Relaxed structures from a DFT study of Ir on Cd's site in CdS (F-43m)

They can include metastable forms and reference structures, such as a clean host or a free molecule. Learned potentials proposed many of the starting structures, and made any amorphous part.

A periodic cell (Cd26IrS27, charge +1, atomic moments summing to 1.5 μB), relaxed in r2SCAN:
54
Lattice="-8.8163 0 8.8163 0 8.8163 8.8163 -8.8163 8.8163 0" pbc="T T T"
Cd -5.908 3.009 2.908
Cd -2.912 5.822 2.919
Cd -8.825 5.949 2.94
Cd -8.81 11.692 2.934
Cd -2.997 0.098 2.997
Cd -5.823 8.743 2.993
S -4.405 4.4 4.41
S -7.343 7.332 4.45
S -10.278 10.292 4.455
Cd -5.82 0.098 5.819
Cd -2.991 8.756 5.826
Cd -2.905 3.008 5.909
Cd -5.899 5.821 5.903
Cd -11.745 5.875 5.888
Cd -8.812 8.816 5.915
Cd -5.89 11.776 5.888
S -4.445 7.337 7.345
S -7.368 4.324 7.366
S -10.273 7.319 7.359
S -13.176 10.292 7.352
S -7.354 10.304 7.357
S -10.257 13.304 7.375
Cd -8.816 5.845 8.815
Cd -14.693 5.95 8.811
Cd -2.94 5.95 8.823
Cd -11.718 8.815 8.819
Cd -5.913 8.818 8.814
Cd -14.699 11.691 8.818
Cd -2.937 11.695 8.807
Cd -8.815 11.784 8.818
Ir -8.813 17.613 8.82
S -16.233 10.031 10.213
S -10.224 16.396 10.227
S -10.263 4.325 10.266
S -13.18 7.332 10.29
S -7.358 7.32 10.274
S -10.277 10.304 10.278
S -4.452 10.295 10.282
S -13.229 13.221 10.262
S -7.372 13.304 10.262
Cd -5.89 5.876 11.743
Cd -8.819 8.818 11.718
Cd -11.747 11.776 11.741
S -10.286 7.338 13.189
S -13.226 10.311 13.222
S -7.351 10.295 13.18
S -16.183 13.221 13.222
S -10.269 13.222 13.224
S -13.224 16.145 13.225
Cd -8.808 5.951 14.694
Cd -8.828 11.694 14.693
S -10.213 10.043 16.238
S -13.224 13.223 16.184
S -16.219 16.397 16.229

A periodic cell (Cd26IrS27, charge +3), relaxed in r2SCAN with forces of up to 0.10 eV/Å left:
54
Lattice="-8.8163 0 8.8163 0 8.8163 8.8163 -8.8163 8.8163 0" pbc="T T T"
Cd -2.994 2.974 0.096
Cd -5.83 5.814 0.076
Cd -5.875 2.946 2.943
Cd -2.946 5.864 2.94
Cd -2.986 0.076 2.992
Cd -0.103 2.993 3.005
Cd -8.74 5.813 2.986
Cd -5.835 8.712 2.981
S -4.407 4.397 4.41
S -7.366 7.343 4.418
S -10.272 10.26 4.432
Cd -5.826 0.075 5.832
Cd -8.719 2.977 5.818
Cd -0.079 5.838 5.837
Cd -3.033 8.696 5.784
Cd -2.938 2.947 5.878
Cd -11.74 5.874 5.892
Cd -5.878 5.865 5.87
Cd -8.817 8.802 5.922
Cd -5.906 11.736 5.89
S -10.287 7.327 7.343
S -7.35 10.273 7.343
S -7.364 4.409 7.359
S -4.434 7.348 7.36
S -13.201 10.26 7.36
S -10.269 13.207 7.363
Cd -5.812 2.991 8.714
Cd -2.98 5.837 8.736
Cd -8.815 5.921 8.818
Cd -11.709 8.802 8.814
Cd -5.927 8.816 8.816
Cd -8.819 11.703 8.811
Ir -8.814 17.587 8.82
S -16.359 10.098 10.083
S -10.125 16.326 10.123
S -10.273 4.409 10.269
S -13.212 7.342 10.267
S -7.346 7.336 10.287
S -10.288 10.273 10.28
S -4.426 10.257 10.279
S -13.224 13.221 10.288
S -7.362 13.195 10.269
Cd -5.894 5.892 11.741
Cd -8.816 8.816 11.705
Cd -11.743 11.734 11.725
S -10.271 7.349 13.201
S -13.242 10.295 13.207
S -7.354 10.255 13.207
S -16.161 13.221 13.226
S -10.297 13.199 13.223
S -13.22 16.143 13.229
S -13.224 13.199 16.154
S -16.324 16.327 16.328
S -10.088 10.069 16.366

A periodic cell (Cd26IrS27, charge -1, atomic moments summing to 1.6 μB), relaxed in r2SCAN with forces of up to 0.21 eV/Å left:
54
Lattice="-8.8163 0 8.8163 0 8.8163 8.8163 -8.8163 8.8163 0" pbc="T T T"
Cd -2.911 5.828 2.918
Cd -5.844 8.797 2.97
S -4.406 4.388 4.411
S -7.337 7.309 4.424
S -10.283 10.268 4.418
Cd -2.973 8.805 5.844
Cd -5.9 5.829 5.903
Cd -8.802 8.806 5.875
Cd -11.743 11.763 5.889
S -4.42 7.312 7.342
S -13.216 10.269 7.348
S -7.359 4.327 7.36
S -10.275 7.328 7.357
S -7.345 10.286 7.351
S -10.28 13.24 7.351
Ir -8.821 0.268 8.812
Cd -8.817 5.834 8.815
Cd -11.76 8.807 8.827
Cd -5.872 8.808 8.807
Cd -8.814 11.776 8.819
Cd -14.707 11.69 8.87
Cd -11.68 14.783 8.857
S -10.122 16.347 10.126
S -10.269 4.327 10.275
S -13.205 7.309 10.295
S -7.357 7.328 10.276
S -16.159 10.146 10.291
S -10.284 10.285 10.285
S -4.412 10.268 10.289
S -13.212 13.246 10.26
S -7.347 13.24 10.287
Cd -17.576 11.69 11.745
Cd -5.887 11.762 11.746
Cd -8.858 14.784 11.683
Cd -11.696 17.6 11.7
Cd -8.829 8.809 11.759
Cd -11.756 11.787 11.751
Cd -14.69 14.695 11.758
S -10.291 7.312 13.213
S -13.226 10.316 13.223
S -7.345 10.269 13.219
S -16.185 13.247 13.239
S -10.268 13.248 13.208
S -13.225 16.185 13.224
Cd -8.873 11.699 14.697
Cd -14.696 11.787 14.694
Cd -11.761 14.696 14.688
Cd -17.589 14.786 14.77
Cd -14.751 17.601 14.752
S -10.294 10.164 16.154
S -13.239 13.247 16.184
S -16.319 16.347 16.33
Cd -11.749 11.698 17.578
Cd -14.765 14.781 17.595

A periodic cell (Cd26IrS27, charge -3), relaxed in r2SCAN with forces of up to 0.12 eV/Å left:
54
Lattice="-8.8163 0 8.8163 0 8.8163 8.8163 -8.8163 8.8163 0" pbc="T T T"
S -10.286 10.274 4.35
S -4.411 4.415 4.393
S -7.341 7.351 4.381
Cd -0.092 5.718 5.748
Cd -2.961 2.891 5.82
Cd -8.815 8.846 5.84
Cd -5.86 5.921 5.881
Cd -6.581 0.502 6.627
S -7.345 4.425 7.324
S -10.287 7.368 7.334
S -4.349 7.353 7.341
S -7.321 10.288 7.331
S -10.351 13.141 7.346
S -13.195 10.358 7.401
Ir -17.124 8.759 8.558
Cd -8.819 5.887 8.808
Cd -11.786 8.82 8.817
Cd -5.821 8.833 8.812
Cd -8.817 11.755 8.814
Cd -5.891 14.581 8.817
Cd -14.688 11.843 8.915
Cd -11.577 14.822 8.867
S -16.268 10.245 10.112
S -9.984 16.375 10.065
S -10.326 4.417 10.251
S -13.291 7.34 10.255
S -7.338 7.364 10.279
S -10.29 10.267 10.305
S -4.33 10.268 10.275
S -13.164 13.345 10.297
S -7.344 13.136 10.356
Cd -8.793 2.899 11.639
Cd -8.862 14.77 11.647
Cd -11.787 5.91 11.71
Cd -14.797 8.911 11.661
Cd -11.656 17.463 11.661
Cd -8.815 8.805 11.805
Cd -5.825 11.669 11.774
Cd -11.763 11.797 11.765
Cd -14.605 14.825 11.837
S -16.122 13.183 13.112
S -10.342 7.343 13.23
S -13.226 10.263 13.18
S -7.392 10.326 13.235
S -10.302 13.311 13.206
S -13.276 16.372 13.285
Cd -11.854 14.804 14.619
Cd -14.653 11.784 14.651
Cd -8.973 11.763 14.736
Cd -11.659 8.99 14.793
S -13.154 13.194 16.144
S -16.302 15.771 16.158
S -9.955 10.058 16.348
Cd -11.609 11.619 17.473

A periodic cell (Cd26IrS27, charge -2, atomic moments summing to 0.9 μB), relaxed in r2SCAN with forces of up to 0.27 eV/Å left:
54
Lattice="-8.8163 0 8.8163 0 8.8163 8.8163 -8.8163 8.8163 0" pbc="T T T"
Cd -2.908 5.817 2.91
Cd -8.775 11.673 2.918
Cd -5.817 8.723 2.983
S -4.404 4.379 4.406
S -7.355 7.271 4.42
S -10.293 10.262 4.423
Cd -2.973 8.736 5.828
Cd -5.902 5.812 5.904
Cd -8.8 8.794 5.861
Cd -11.731 11.77 5.899
S -10.275 7.315 7.345
S -13.208 10.26 7.333
S -7.341 10.27 7.344
S -7.359 4.32 7.361
S -4.417 7.274 7.355
S -10.268 13.252 7.352
Ir -8.812 0.532 8.837
Cd -8.813 5.833 8.81
Cd -11.759 8.795 8.818
Cd -5.86 8.795 8.8
Cd -2.916 11.674 8.77
Cd -8.808 11.779 8.809
Cd -14.709 11.669 8.859
Cd -11.623 14.809 8.91
S -10.079 16.461 10.083
S -13.2 13.228 10.249
S -10.265 4.328 10.268
S -13.199 7.27 10.263
S -7.346 7.317 10.275
S -10.275 10.269 10.276
S -4.419 10.264 10.294
S -7.351 13.254 10.271
S -16.088 10.161 10.363
Cd -8.915 14.805 11.628
Cd -11.753 11.77 11.747
Cd -5.899 11.771 11.729
Cd -11.694 17.58 11.694
Cd -8.82 8.796 11.761
Cd -14.682 14.664 11.755
S -10.263 7.272 13.206
S -13.213 10.278 13.219
S -7.331 10.262 13.209
S -16.185 13.226 13.236
S -10.254 13.223 13.201
S -13.222 16.163 13.221
Cd -8.862 11.67 14.708
Cd -14.684 11.769 14.682
Cd -11.758 14.663 14.678
Cd -17.518 14.809 14.815
Cd -14.756 17.569 14.755
S -10.34 10.157 16.107
S -13.235 13.224 16.185
S -16.371 16.466 16.376
Cd -14.813 14.807 17.518

A periodic cell (Cd26IrS27, atomic moments summing to 2.4 μB), relaxed in r2SCAN:
54
Lattice="-8.8163 0 8.8163 0 8.8163 8.8163 -8.8163 8.8163 0" pbc="T T T"
Cd -2.916 0.001 2.915
Cd -5.879 2.947 2.938
Cd -8.823 5.898 2.926
S -4.407 4.408 4.408
S -7.35 7.351 4.406
S -10.284 10.282 4.407
Cd -5.9 0.001 5.901
Cd -8.821 2.919 5.907
Cd -2.939 2.948 5.876
Cd -11.756 5.883 5.877
Cd -5.875 5.894 5.873
Cd -8.817 8.826 5.881
S -7.345 4.41 7.347
S -10.286 7.345 7.347
S -13.223 10.282 7.348
S -7.346 10.287 7.348
S -10.283 13.225 7.349
S -4.406 7.351 7.351
Cd -11.726 2.919 8.812
Cd -5.905 2.92 8.82
Cd -14.706 5.899 8.812
Cd -8.816 5.886 8.816
Cd -2.926 5.899 8.82
Cd -11.751 8.826 8.816
Cd -5.881 8.826 8.817
Cd -8.817 11.764 8.816
Ir -8.814 17.605 8.818
S -16.256 10.186 10.191
S -10.201 16.235 10.202
S -10.285 4.41 10.288
S -7.344 7.345 10.288
S -13.225 7.352 10.284
S -10.285 10.287 10.287
S -4.406 10.282 10.286
S -13.228 13.216 10.278
S -7.348 13.225 10.285
Cd -8.811 2.92 11.726
Cd -14.716 8.834 11.733
Cd -11.758 5.893 11.757
Cd -5.876 5.883 11.756
Cd -8.816 8.825 11.752
Cd -11.756 11.761 11.757
S -10.281 7.351 13.228
S -13.223 10.278 13.226
S -7.347 10.282 13.227
S -16.17 13.216 13.22
S -10.277 13.216 13.232
S -13.223 16.173 13.226
Cd -8.811 5.899 14.707
Cd -11.732 8.834 14.717
Cd -14.691 11.761 14.693
S -13.217 13.215 16.173
S -16.246 16.234 16.249
S -10.189 10.184 16.261

A periodic cell (Cd26IrS27, charge +1), relaxed in r2SCAN with forces of up to 0.12 eV/Å left:
54
Lattice="-8.8163 0 8.8163 0 8.8163 8.8163 -8.8163 8.8163 0" pbc="T T T"
Cd -2.913 0.079 2.903
Cd -2.904 5.784 2.882
Cd -8.779 5.982 2.885
Cd -5.767 8.736 3.038
S -4.401 4.377 4.393
S -10.257 10.283 4.417
S -7.322 7.317 4.455
Cd -3.039 8.751 5.739
Cd -5.9 0.084 5.877
Cd -2.922 2.96 5.882
Cd -5.902 5.781 5.904
Cd -11.761 5.921 5.855
Cd -8.794 8.818 5.895
S -10.273 7.336 7.341
S -4.445 7.328 7.306
S -7.339 10.315 7.33
S -10.271 13.266 7.341
S -7.38 4.297 7.366
S -13.207 10.283 7.359
Ir -8.814 0.281 8.799
Cd -8.814 5.86 8.793
Cd -14.74 5.989 8.826
Cd -2.889 5.989 8.77
Cd -11.723 8.818 8.816
Cd -5.897 8.818 8.776
Cd -8.811 11.78 8.794
Cd -14.678 11.72 8.851
S -10.057 16.449 10.06
S -10.246 4.301 10.228
S -7.353 7.338 10.248
S -4.416 10.283 10.24
S -13.201 13.289 10.242
S -13.171 7.323 10.287
S -16.138 10.025 10.306
S -10.282 10.317 10.264
S -7.354 13.265 10.257
Cd -5.876 5.92 11.736
Cd -8.827 8.82 11.698
Cd -11.739 11.814 11.714
Cd -5.881 11.78 11.712
Cd -17.592 11.729 11.763
S -10.301 7.325 13.145
S -7.366 10.289 13.177
S -13.224 10.371 13.202
S -16.182 13.288 13.228
S -10.269 13.289 13.181
S -13.226 16.23 13.205
Cd -8.855 11.733 14.639
Cd -8.851 5.985 14.712
Cd -14.708 11.816 14.691
S -10.307 10.042 16.107
S -13.247 13.29 16.167
S -16.383 16.451 16.357
Cd -11.773 11.727 17.56

A periodic cell (Cd26IrS27, charge +1, atomic moments summing to 3.1 μB), relaxed in r2SCAN:
54
Lattice="-8.8163 0 8.8163 0 8.8163 8.8163 -8.8163 8.8163 0" pbc="T T T"
Cd -5.879 5.888 0.01
Cd -2.928 0.036 2.919
Cd -5.874 2.95 2.922
Cd -8.799 5.9 2.916
S -4.404 4.41 4.39
S -7.348 7.359 4.387
S -10.265 10.29 4.387
Cd -5.883 0.037 5.857
Cd -2.934 2.95 5.851
Cd -8.797 2.973 5.851
Cd -11.755 5.912 5.864
Cd -5.863 5.901 5.851
Cd -8.805 8.834 5.87
S -7.353 4.431 7.327
S -10.284 7.364 7.327
S -4.392 7.367 7.329
S -13.228 10.291 7.333
S -7.335 10.297 7.324
S -10.27 13.223 7.327
Cd -11.75 2.97 8.821
Cd -5.88 2.97 8.773
Cd -8.813 5.921 8.798
Cd -2.934 5.884 8.768
Cd -11.743 8.838 8.798
Cd -5.879 8.835 8.789
Cd -8.811 11.75 8.795
S -10.21 16.272 10.149
S -16.25 10.191 10.15
S -10.272 4.43 10.269
S -13.229 7.37 10.265
S -7.338 7.366 10.267
S -10.288 10.3 10.27
S -4.397 10.287 10.26
S -13.227 13.242 10.261
S -7.356 13.225 10.269
Cd -8.832 2.971 11.743
Cd -11.763 5.902 11.743
Cd -5.877 5.912 11.731
Cd -14.693 8.83 11.744
Cd -8.819 8.835 11.72
Cd -11.754 11.78 11.726
S -10.277 7.363 13.208
S -13.221 10.31 13.208
S -7.359 10.293 13.207
S -16.159 13.244 13.206
S -10.288 13.244 13.206
S -13.222 16.189 13.205
Cd -8.835 5.898 14.677
Cd -11.749 8.832 14.668
Cd -14.694 11.783 14.683
S -13.218 13.241 16.152
S -10.189 10.19 16.268
S -16.235 16.272 16.26
Ir -8.811 8.825 17.615

A periodic cell (Cd63IrS64, charge +1, atomic moments summing to 1.5 μB), relaxed in r2SCAN:
128
Lattice="-11.755 0 11.755 0 11.755 11.755 -11.755 11.755 0" pbc="T T T"
Ir -11.754 11.751 0.002
Cd -8.838 8.808 0.053
Cd -2.95 5.887 2.946
Cd -11.696 8.794 2.936
Cd -5.883 8.816 2.944
Cd -14.633 11.756 2.881
Cd -8.794 5.836 2.958
S -4.404 4.389 4.402
S -7.345 7.335 4.408
S -10.281 10.289 4.402
S -13.202 13.202 4.387
Cd -5.878 5.86 5.875
Cd -0.002 5.879 5.883
Cd -14.688 8.822 5.875
Cd -8.806 8.814 5.877
Cd -2.95 8.814 5.875
Cd -11.748 11.747 5.891
Cd -14.698 14.669 5.865
Cd -8.816 14.694 5.883
S -7.352 4.39 7.349
S -10.287 7.346 7.341
S -4.41 7.335 7.344
S -13.223 10.281 7.347
S -7.342 10.287 7.344
S -16.169 13.202 7.343
S -10.281 13.218 7.345
S -13.223 16.138 7.33
Cd -11.742 2.958 8.819
Cd -2.963 5.833 8.793
Cd -14.696 5.892 8.815
Cd -8.806 5.887 8.806
Cd -17.639 8.823 8.825
Cd -11.75 8.818 8.816
Cd -5.873 8.816 8.808
Cd -0.065 8.795 8.818
Cd -8.817 11.75 8.816
Cd -14.69 11.75 8.819
Cd -17.649 14.667 8.814
Cd -11.759 14.68 8.813
Cd -5.882 14.694 8.816
Cd -8.824 17.629 8.824
S -10.291 4.421 10.29
S -7.339 7.347 10.286
S -13.228 7.354 10.282
S -16.164 10.282 10.288
S -10.285 10.283 10.284
S -4.392 10.292 10.281
S -19.132 13.201 10.309
S -13.224 13.215 10.285
S -7.345 13.218 10.28
S -16.181 16.137 10.287
S -10.28 16.14 10.279
S -13.231 19.044 10.279
Cd -8.837 2.949 11.746
Cd -8.817 8.819 11.748
Cd -2.92 8.805 11.7
Cd -5.889 11.747 11.745
Cd -14.674 2.948 11.762
Cd -11.755 5.907 11.754
Cd -14.694 8.819 11.759
Cd -17.622 11.748 11.762
Cd -11.756 11.75 11.754
Cd -14.696 14.68 11.75
Cd -8.815 14.68 11.757
Cd -17.628 17.633 11.754
Cd -11.755 17.585 11.754
Cd -5.884 17.634 11.753
S -13.022 22.1 13.046
S -22.171 13.13 13.117
S -13.219 4.421 13.218
S -16.17 7.347 13.222
S -10.282 7.354 13.226
S -19.118 10.293 13.227
S -13.226 10.283 13.224
S -7.346 10.281 13.22
S -16.166 13.219 13.228
S -10.287 13.215 13.223
S -4.379 13.201 13.198
S -13.231 16.141 13.229
S -7.331 16.138 13.221
S -19.118 16.151 13.223
S -10.281 19.046 13.229
S -16.134 19.124 13.211
Cd -11.77 2.959 14.69
Cd -8.816 5.893 14.694
Cd -11.762 8.818 14.692
Cd -5.874 8.822 14.684
Cd -8.821 11.75 14.687
Cd -20.597 11.767 14.675
Cd -14.694 11.75 14.692
Cd -17.63 14.693 14.692
Cd -11.752 14.681 14.694
Cd -5.864 14.668 14.692
Cd -14.688 17.627 14.685
S -19.12 13.223 16.146
S -13.217 19.12 16.137
S -16.118 22.054 16.118
S -13.224 7.345 16.168
S -16.169 10.287 16.164
S -10.288 10.281 16.161
S -13.23 13.219 16.163
S -7.342 13.203 16.164
S -10.288 16.14 16.176
S -22.038 16.156 16.153
S -16.164 16.168 16.16
S -19.099 19.115 16.166
Cd -8.825 8.822 17.634
Cd -11.764 11.747 17.615
Cd -17.633 11.765 17.632
Cd -14.695 14.694 17.626
Cd -8.814 14.67 17.64
Cd -17.634 17.637 17.632
Cd -11.755 17.634 17.626
Cd -17.634 23.486 17.631
S -13.231 10.29 19.106
S -16.146 13.223 19.119
S -10.309 13.203 19.12
S -19.104 16.168 19.105
S -13.228 16.156 19.112
S -22.051 19.121 19.128
S -16.169 19.115 19.1
S -19.149 22.055 19.147
Cd -14.668 11.768 20.59
Cd -8.881 11.757 20.627
S -16.148 16.151 22.041
S -13.092 13.129 22.149
S -19.134 19.125 22.054
S -22.247 22.102 22.218

A periodic cell (Cd63IrS64, charge +3), relaxed in r2SCAN:
128
Lattice="-11.755 0 11.755 0 11.755 11.755 -11.755 11.755 0" pbc="T T T"
Cd -2.992 2.982 0.086
Cd -8.768 8.761 0.075
Cd -5.861 8.8 2.949
Cd -2.988 0.077 2.99
Cd -5.899 2.955 2.955
Cd -0.091 2.994 2.996
Cd -8.804 5.858 2.951
Cd -2.956 5.898 2.953
Cd -11.68 8.761 2.986
Cd -8.773 11.667 2.981
S -4.406 4.404 4.406
S -7.352 7.346 4.403
S -10.305 10.295 4.416
S -13.213 13.207 4.423
Cd -5.878 0 5.878
Cd -8.8 2.955 5.856
Cd -2.955 2.957 5.899
Cd -5.879 5.88 5.876
Cd -14.69 8.818 5.898
Cd -8.806 8.8 5.893
Cd -2.956 8.801 5.853
Cd -11.754 11.754 5.939
Cd -5.889 11.756 5.866
Cd -8.823 14.689 5.893
S -7.349 4.404 7.349
S -10.297 7.34 7.342
S -4.407 7.349 7.348
S -7.349 10.29 7.341
S -16.165 13.214 7.345
S -13.217 16.166 7.346
S -13.23 10.277 7.356
S -10.281 13.228 7.356
Cd -3.014 11.655 8.741
Cd -8.765 0.077 8.768
Cd -11.668 2.985 8.761
Cd -5.856 2.957 8.799
Cd -14.69 5.891 8.819
Cd -8.803 5.898 8.798
Cd -2.953 5.865 8.801
Cd -17.612 8.817 8.819
Cd -11.75 8.822 8.823
Cd -5.902 8.8 8.799
Cd -0.077 8.775 8.771
Cd -8.825 11.747 8.821
Cd -14.687 11.761 8.823
Cd -11.764 14.687 8.822
Cd -5.901 14.689 8.818
Cd -8.824 17.613 8.817
S -10.302 4.417 10.297
S -7.348 7.342 10.293
S -13.232 7.351 10.278
S -16.154 10.277 10.279
S -10.288 10.283 10.285
S -4.426 10.296 10.3
S -19.086 13.207 10.297
S -13.225 13.221 10.285
S -7.36 13.228 10.278
S -16.164 16.166 10.293
S -10.282 16.152 10.279
S -13.211 19.094 10.299
Cd -8.76 2.993 11.664
Cd -8.825 8.825 11.748
Cd -2.985 8.775 11.678
Cd -14.688 14.687 11.746
Cd -11.756 5.939 11.754
Cd -5.876 5.882 11.755
Cd -14.687 8.822 11.76
Cd -17.57 11.754 11.755
Cd -11.756 11.755 11.754
Cd -5.944 11.759 11.754
Cd -8.826 14.688 11.76
Cd -11.759 17.573 11.75
Cd -5.877 17.628 11.75
Ir -11.755 23.493 11.755
S -22.231 13.043 13.032
S -13.055 22.216 13.052
S -13.213 4.417 13.208
S -16.167 7.34 13.213
S -10.281 7.354 13.229
S -19.092 10.294 13.205
S -13.225 10.283 13.222
S -7.357 10.278 13.229
S -16.154 13.228 13.228
S -10.287 13.222 13.223
S -4.423 13.204 13.214
S -19.126 16.14 13.228
S -13.231 16.152 13.227
S -7.346 16.161 13.215
S -16.14 19.127 13.229
S -10.302 19.087 13.207
Cd -8.821 5.897 14.688
Cd -11.762 8.824 14.685
Cd -5.898 8.821 14.689
Cd -14.688 11.747 14.684
Cd -8.825 11.762 14.685
Cd -17.617 14.689 14.686
Cd -11.749 14.688 14.683
Cd -14.693 17.613 14.686
S -19.136 13.23 16.129
S -13.232 13.228 16.15
S -22.036 16.14 16.14
S -13.234 19.118 16.14
S -16.141 22.031 16.143
S -13.217 7.342 16.163
S -16.168 10.29 16.161
S -10.281 10.278 16.153
S -7.345 13.212 16.165
S -16.168 16.162 16.161
S -10.294 16.161 16.164
S -19.102 19.099 16.163
Cd -11.755 5.882 17.635
Cd -8.821 8.821 17.612
Cd -11.756 11.758 17.566
Cd -14.693 14.689 17.608
Cd -17.634 17.632 17.631
Cd -11.759 17.628 17.632
S -13.209 10.296 19.085
S -16.149 13.231 19.115
S -10.296 13.204 19.087
S -13.232 16.13 19.125
S -19.103 16.162 19.097
S -22.035 19.127 19.126
S -16.164 19.094 19.101
S -19.122 22.031 19.124
S -16.139 16.129 22.033
S -19.124 19.118 22.031
S -13.038 13.03 22.229
S -22.211 22.216 22.212

A periodic cell (Cd63IrS64, charge -1, atomic moments summing to 1.5 μB), relaxed in r2SCAN:
128
Lattice="-11.755 0 11.755 0 11.755 11.755 -11.755 11.755 0" pbc="T T T"
Cd -2.909 5.821 2.913
Cd -11.711 14.606 2.904
Cd -8.758 11.717 2.998
S -4.403 4.396 4.406
S -7.346 7.343 4.41
S -10.285 10.263 4.423
S -13.227 13.214 4.408
Cd -5.876 5.869 5.879
Cd -8.827 8.797 5.889
Cd -5.878 11.749 5.877
Cd -11.746 11.755 5.871
Cd -14.681 14.687 5.877
S -4.406 7.342 7.349
S -13.218 10.282 7.348
S -7.345 10.275 7.349
S -10.28 13.231 7.345
S -13.22 16.173 7.35
S -7.349 4.396 7.352
S -10.286 7.319 7.365
S -16.16 13.221 7.351
Cd -8.843 5.82 8.846
Cd -11.754 8.807 8.819
Cd -5.885 8.797 8.83
Cd -3 11.716 8.755
Cd -14.691 11.75 8.819
Cd -8.809 11.756 8.811
Cd -17.634 14.687 8.829
Cd -11.75 14.703 8.818
Cd -14.675 17.658 8.835
S -10.302 4.334 10.305
S -13.217 7.329 10.293
S -7.363 7.321 10.288
S -16.162 10.283 10.293
S -10.282 10.284 10.284
S -4.42 10.264 10.288
S -19.102 13.214 10.284
S -13.223 13.228 10.287
S -7.344 13.232 10.282
S -16.16 16.173 10.29
S -10.288 16.181 10.289
S -13.219 19.141 10.291
Ir -11.761 0.39 11.749
Cd -5.87 11.757 11.747
Cd -2.906 14.61 11.713
Cd -11.755 5.838 11.755
Cd -14.691 8.807 11.755
Cd -8.818 8.807 11.756
Cd -17.639 11.755 11.765
Cd -11.754 11.755 11.756
Cd -20.606 14.605 11.8
Cd -14.692 14.703 11.759
Cd -8.817 14.704 11.752
Cd -17.618 17.647 11.773
Cd -11.754 17.669 11.756
Cd -14.588 20.694 11.802
S -13.035 22.279 13.037
S -13.206 4.335 13.208
S -16.145 7.32 13.225
S -10.292 7.329 13.218
S -19.088 10.263 13.225
S -13.226 10.284 13.228
S -7.347 10.284 13.218
S -16.165 13.231 13.23
S -10.286 13.229 13.224
S -4.406 13.214 13.229
S -19.114 16.155 13.21
S -13.221 16.181 13.222
S -7.348 16.174 13.223
S -10.29 19.142 13.221
S -16.125 19.153 13.197
S -22.006 13.084 13.261
Cd -11.8 20.694 14.591
Cd -14.613 23.474 14.615
Cd -17.621 8.797 14.683
Cd -11.754 8.808 14.692
Cd -14.699 11.755 14.701
Cd -8.818 11.752 14.693
Cd -17.634 14.713 14.693
Cd -11.758 14.704 14.694
Cd -5.875 14.688 14.683
Cd -20.568 17.623 14.697
Cd -14.685 17.671 14.685
Cd -8.833 17.659 14.677
Cd -17.615 20.579 14.691
S -13.222 7.321 16.148
S -13.198 19.152 16.125
S -16.139 22.066 16.139
S -16.161 10.275 16.165
S -10.292 10.284 16.164
S -19.078 13.25 16.187
S -13.228 13.232 16.166
S -7.348 13.222 16.161
S -22.055 16.155 16.151
S -16.154 16.19 16.155
S -10.288 16.174 16.162
S -19.105 19.115 16.161
Cd -14.679 8.797 17.626
Cd -11.763 11.758 17.641
Cd -20.572 14.713 17.631
Cd -14.692 14.713 17.635
Cd -8.827 14.689 17.635
Cd -23.492 17.647 17.648
Cd -17.632 17.642 17.633
Cd -11.772 17.649 17.618
Cd -14.691 20.579 17.616
Cd -17.632 23.505 17.633
Cd -20.575 20.579 17.65
S -13.221 10.264 19.091
S -16.189 13.25 19.077
S -10.28 13.214 19.104
S -19.111 16.189 19.112
S -13.21 16.156 19.114
S -16.16 19.115 19.106
S -22.068 19.152 19.141
S -19.126 22.066 19.127
Cd -11.796 14.61 20.604
Cd -17.63 14.713 20.574
Cd -14.696 17.623 20.569
Cd -20.58 17.671 20.581
Cd -17.65 20.58 20.575
Cd -23.463 20.693 20.678
Cd -20.65 23.474 20.652
S -13.266 13.093 21.998
S -16.152 16.156 22.056
S -19.14 19.153 22.069
S -22.228 22.279 22.23
Cd -17.647 17.649 23.494
Cd -20.675 20.694 23.466
